First-principles data

Formula & Space group & Case & expt. & Method & Remark & Result \\
\hline
ordered AlP0.5As0.5 & No. 156 & Se at the P position, 1-in-9 doping, with +1.2% equibiaxial strain parallel to (0001) & - & DFT (PBE) & - & substitution energy 0.76 eV \\
LaSi2TaO8(100) & No. 119 & 10.3 Å thick film & - & HSE06@PBE & - & ionization potential 8.16 eV \\
In3Ga2P4As & No. 8 & Si at the P position (site 2 of 4), 1 in every 12 substituted & - & DFT (PBE) & doubtful & substitution energy 1.36 eV \\
In2Al3Ga3As8 & C2 & - & - & vdW-DF-C09 & - & mean electron mass 0.05 electron masses \\
SrCaSi & No. 62 & - & - & HSE06@PBE & - & calculated smallest direct gap 0.847 eV \\
AlB2-type ScB2 & P6/mmm & (11-20) surface, 4.7 Å film & bulk ScB2 (P6/mmm): band gap 0 eV (a metal, no gap) & DFT (PBEsol) & - & calculated band gap 0.00 eV \\
InGa5N6 & No. 8 & neutral N vacancy (site 1 of 6), supercell of 36 atoms & - & DFT (PBEsol) & doubtful & net spin moment of the cell 0.330 μB; largest spin moment on one atom 0.044 μB \\
P-Ti3AlC & - & Hf at the Ti position, 1 in every 24 substituted & - & r2SCAN meta-GGA & - & density of states within about 0.4 eV of the Fermi level 0.601 states/eV per atom \\
Bi2O2Te & I4/mmm & neutral Bi-on-Te antisite, 25-atom cell & - & DFT (PBE) & - & density of states within about 0.4 eV of the Fermi level 0.166 states/eV per atom \\
ZrTa2C3 & Pmmm & neutral C vacancy (site 1 of 4), 24-atom cell & - & DFT (PBE) & - & density of states within about 0.4 eV of the Fermi level 0.279 states/eV per atom \\
GaAlAsSb & No. 25 & - & - & PET-OMat-S (machine-learned potential) & - & volume 26.8 Å³ per atom \\
Sn3S2Se4 & No. 8 & ultrathin sheet, 1L nanosheet & - & PBE+D3(BJ) & - & calculated band gap 0.85 eV \\
Ga2Al2GeO8(001) & No. 12 & 22.9 Å thick film & - & HSE06@PBE & - & electron affinity 4.66 eV \\
MoTe4Br & No. 2 & ultrathin sheet, number of layers: 2 & - & HSE06@PBE & - & calculated smallest direct gap 1.398 eV \\
ZnSiN2 & R3m & neutral O interstitial, 28-atom cell & - & PBEsol+D3 & - & calculated widest gap near the Fermi level 1.542 eV; calculated gap between filled and empty levels 0.000 eV \\
alpha-GeSe & Pnma & - & band gap 1.0 eV (single crystal, optical absorption) & rev-vdW-DF2 & - & calculated band gap 0.63 eV \\
ordered Sc0.5In0.5N(11-20) & No. 166 & 4.9 Å thick film & - & PET-MAD-S 1.6 (machine-learned potential) & - & surface energy 2.54 J/m² \\
Rb2PtCl3Br3 & R3m & - & - & HSE06@PBE & - & calculated band gap 2.71 eV \\
Ge5Si & Cm & - & - & DFT (PBEsol) & - & lattice constant a 6.907 Å; lattice constant b 11.97 Å; lattice constant c 3.993 Å \\
ZrTa4C5 & No. 12 & neutral C vacancy (next to 5 Ta and 1 Zr), 30-atom supercell, referenced to the pure elements & - & MACE-MPA-0 (machine-learned potential) & - & defect formation energy 0.65 eV \\
Al2AsSb & Cm & - & - & PET-OMat-S (machine-learned potential) & without LO-TO splitting & top optical phonon 251 cm⁻¹ \\
VW2N3 & Amm2 & - & - & DFT (PBE) & - & density of states within about 0.2 eV of the Fermi level 0.516 states/eV per atom; shear modulus (Hill average) 203.4 GPa; Young's modulus (Hill average) 512.3 GPa; Poisson's ratio (Hill average) 0.259; longitudinal speed of sound in a polycrystal 6.938 km/s; transverse speed of sound in a polycrystal 3.956 km/s \\
ordered In0.25Al0.75 & No. 47 & - & - & PET-OMat-S (machine-learned potential) & doubtful: it relaxed to a cell whose proportions differ from the given one's by over 8% & volume 19.5 Å³ per atom \\
BaS2 & No. 15 & neutral interstitial Li, Ba-rich case, periodic cell with 24 atoms & - & SevenNet-l3i5 (machine-learned potential) & - & defect formation energy -0.57 eV \\
MoB2 & No. 194 & C at the B position (site 2 of 3), x_C = 12.5% & - & DFT (PBE) & - & lattice constant a 2.958 Å; lattice constant c 14.43 Å; mean distance from the doped site to its 3 nearest neighbours 1.708 Å; change in volume per atom -0.953 % \\
Hf2ZrMoPb2 & C2/m & - & - & DFT (PBEsol) & - & density of states within about 0.4 eV of the Fermi level 0.593 states/eV per atom \\
TiPtS4 & P-3m1 & neutral Pt vacancy, 24-atom cell & - & optB86b-vdW & - & density of states within about 0.4 eV of the Fermi level 0.395 states/eV per atom \\
ordered Mo0.5W0.5O3 & No. 99 & P at the O position (next to 1 W), 8.33% P-doped, under +1.5% (001) epitaxial strain & - & DFT-LDA & doubtful: the moment doesn't fit the electron count, so bands are partly filled on this k-mesh & calculated gap between filled and empty levels 0.000 eV \\
ScVSn2(100) & No. 31 & 6.4 Å thick film & - & DFT-LDA & - & density of states within about 0.2 eV of the Fermi level 0.709 states/eV per atom \\
SrAuSi3 & No. 107 & neutral interstitial N, +0.75% biaxial strain in the (001) plane of the ordered structure, 25-atom supercell & - & PBE+D3 & - & density of states within about 0.4 eV of the Fermi level 0.270 states/eV per atom \\
GeC5Si2(010) & No. 8 & 6.0 Å thick film & - & DFT (PBE) & - & ionization potential 5.14 eV \\
Ta2PdS6 & No. 12 & ultrathin sheet, 1L nanosheet & - & PET-OMat-S (machine-learned potential) & doubtful: it includes the strain energy of another functional's geometry & energy of formation -0.86 eV per atom \\